Simulation summary

1. WRu2 (P-1): GGA-PBEsol N(E) within ~0.2 eV of E_F 0.753 states/eV per atom, modulus of rigidity (Hill average) 118.0 GPa, Hill Young's modulus E_H 315.0 GPa, VRH Poisson's ratio 0.335, polycrystalline longitudinal sound velocity 5.644 km/s, polycrystalline transverse sound velocity 2.813 km/s
2. AuGePSe (No. 160): GGA-PBEsol N(E) within ~0.2 eV of E_F 0.229 states/eV per atom, mean carrier speed at the Fermi energy 4.560 10⁵ m/s
3. anti-NiAs-type NNb: r2SCAN-L N(E) within ~0.2 eV of E_F 0.193 states/eV per atom, mean carrier speed at the Fermi energy 4.228 10⁵ m/s
4. HfNi2Cu (I4/mmm): GGA-PBEsol N(E) within ~0.2 eV of E_F 0.387 states/eV per atom, mean carrier speed at the Fermi energy 4.721 10⁵ m/s, modulus of rigidity (Hill average) 76.36 GPa, Hill Young's modulus E_H 201.4 GPa, C11 249.9 GPa, C12 158.0 GPa
5. VCu2Zn (P4/mmm): r²SCAN N(E) within ~0.2 eV of E_F 0.680 states/eV per atom, mean carrier speed at the Fermi energy 4.492 10⁵ m/s, Drude ħω_p (rms average over x, y and z) 6.372 eV, free-carrier plasma energy in the ab plane 7.033 eV, intraband plasma energy for polarisation parallel to the c axis 4.781 eV, bulk resistivity × MFP, directional mean 6.826 10⁻¹⁶ Ω m²
6. VAl (Cmmm): r²SCAN N(E) within ~0.2 eV of E_F 0.545 states/eV per atom, mean carrier speed at the Fermi energy 3.950 10⁵ m/s
7. AlMn (No. 123), under an applied pressure of 15 GPa: GGA-PBEsol (remark: doubtful: the cells may differ in a second way, such as a distortion that only some of them made, so their differences needn't come from the stated change) N(E) within ~0.2 eV of E_F 1.030 states/eV per atom, mean carrier speed at the Fermi energy 2.795 10⁵ m/s
8. CaLa₂Zn (No. 123): DFT-LDA N(E) within ~0.2 eV of E_F 1.054 states/eV per atom
9. Cu₄LaPt (No. 187): HISS+SOC N(E) within ~0.2 eV of E_F 0.355 states/eV per atom
10. AsSiTe₂Zr₂ (No. 115), +0.75% (001) biaxial strain: r2SCAN+rVV10 N(E) within ~0.2 eV of E_F 0.228 states/eV per atom, energy relative to the unstrained structure 1.369 meV/atom, avg. in-plane stress (+ = tension) 1.298 GPa
11. La2ZnCu (Amm2): HSE N(E) within ~0.2 eV of E_F 0.858 states/eV per atom, mean carrier speed at the Fermi energy 2.424 10⁵ m/s
12. FeLaMnSi₂ (No. 119): HSE03 N(E) within ~0.2 eV of E_F 0.344 states/eV per atom, spin polarization near E_F -42.70 %, largest local magnetic moment (spin contribution) 4.059 μ_B
13. Au₂InSb (No. 6), uniaxial strain ∥ [010]: +1.5%, transverse dimensions constant: HSEsol+SOC (remark: doubtful: it relaxed to a cell whose proportions differ from the given one's by over 8%) N(E) within ~0.2 eV of E_F 0.339 states/eV per atom, mean carrier speed at the Fermi energy 9.930 10⁵ m/s, energy relative to the unstrained structure 1.725 meV/atom, σ_uniaxial (tensile > 0) 1.655 GPa
14. epsilon-NTa (No. 189), under an applied pressure of 4 GPa: r²SCAN N(E) within ~0.2 eV of E_F 0.084 states/eV per atom
15. ordered IrIn₀.₅Al₀.₅ (No. 123): r²SCAN N(E) within ~0.2 eV of E_F 0.312 states/eV per atom, mean carrier speed at the Fermi energy 7.614 10⁵ m/s
16. Pd (Fm-3m), +1.6% biaxial strain in the (110) plane: LAK N(E) within ~0.2 eV of E_F 2.326 states/eV per atom, mean carrier speed at the Fermi energy 2.584 10⁵ m/s, Drude ħω_p (rms average over x, y and z) 6.491 eV, bulk resistivity × MFP, directional mean 5.244 10⁻¹⁶ Ω m², energy relative to the unstrained structure 4.125 meV/atom, avg. in-plane stress (+ = tension) 2.573 GPa; vs experimental value: unstrained Pd (Fm-3m): plasma energy 6.5 eV (crystalline, Drude fit)
17. B₂HfMo (No. 38): GGA-PBEsol N(E) within ~0.2 eV of E_F 0.160 states/eV per atom, mean carrier speed at the Fermi energy 4.217 10⁵ m/s, modulus of rigidity (Hill average) 199.5 GPa, Hill Young's modulus E_H 476.9 GPa, Drude ħω_p (rms average over x, y and z) 2.764 eV, bulk resistivity × MFP, directional mean 34.12 10⁻¹⁶ Ω m²
18. S₂Te₂TiW (No. 156): r2SCAN+D3(BJ) N(E) within ~0.2 eV of E_F 0.277 states/eV per atom
19. TaTiW₂ (No. 216): WC N(E) within ~0.2 eV of E_F 1.136 states/eV per atom, mean carrier speed at the Fermi energy 5.193 10⁵ m/s
20. B₂LuRu₃ (No. 191): optB88-vdW N(E) within ~0.2 eV of E_F 0.612 states/eV per atom
21. Mn2SnSe4 (Cmmm): TM N(E) within ~0.2 eV of E_F 0.096 states/eV per atom, largest local magnetic moment (spin contribution) 4.241 μ_B
22. Mo3RhPt2 (P4/mmm): TM N(E) within ~0.2 eV of E_F 0.713 states/eV per atom
23. AlNbRh₂ (No. 225): GGA-PBEsol N(E) within ~0.2 eV of E_F 1.254 states/eV per atom, mean carrier speed at the Fermi energy 2.154 10⁵ m/s
24. D022 Ni₃V, uniaxial strain ∥ [001]: +1.6%, transverse dimensions constant: GGA-PBEsol N(E) within ~0.2 eV of E_F 0.688 states/eV per atom, mean carrier speed at the Fermi energy 2.687 10⁵ m/s, energy relative to the unstrained structure 3.038 meV/atom, σ_uniaxial (tensile > 0) 5.415 GPa
25. Heusler AlRu₂Ti: AM05 N(E) within ~0.2 eV of E_F 0.908 states/eV per atom, mean carrier speed at the Fermi energy 3.431 10⁵ m/s
26. CoIrLaZr₂ (No. 63): r²SCAN N(E) within ~0.2 eV of E_F 0.707 states/eV per atom
27. CoCrPd₂ (No. 123): HISS (remark: doubtful: it relaxed to a cell whose proportions differ from the given one's by over 8%) N(E) within ~0.2 eV of E_F 0.485 states/eV per atom, spin polarization near E_F 17.65 %, modulus of rigidity (Hill average) 32.30 GPa, Hill Young's modulus E_H 89.37 GPa, C11 189.2 GPa, C12 74.78 GPa
28. AuY (No. 63): vdW-DF-cx N(E) within ~0.2 eV of E_F 0.678 states/eV per atom, mean carrier speed at the Fermi energy 3.860 10⁵ m/s
29. PtMn (Pm-3m): LAK (remark: not the ground state) N(E) within ~0.2 eV of E_F 0.452 states/eV per atom, mean carrier speed at the Fermi energy 7.113 10⁵ m/s, spin polarization near E_F -36.18 %, largest local magnetic moment (spin contribution) 4.150 μ_B; vs experimental value: PtMn (P4/mmm): ordered moment 4.3 μB (for Mn, neutron diffraction)
30. Sc3HfAl2C2 (P3m1): mBEEF N(E) within ~0.2 eV of E_F 0.439 states/eV per atom
31. ordered Ta₀.₅Nb₀.₅As₀.₅P₀.₅ (No. 25): HSE N(E) within ~0.2 eV of E_F 0.067 states/eV per atom
32. D03 Fe₃Ge, +2.4% uniaxial deformation along [111]: WC N(E) within ~0.2 eV of E_F 0.846 states/eV per atom, mean carrier speed at the Fermi energy 3.347 10⁵ m/s, spin polarization near E_F -29.98 %, largest local magnetic moment (spin contribution) 2.537 μ_B; vs experimental value: unstrained Fe3Ge (Pm-3m): ordered moment 2.2 μB (for Fe, magnetization and Mossbauer spectroscopy)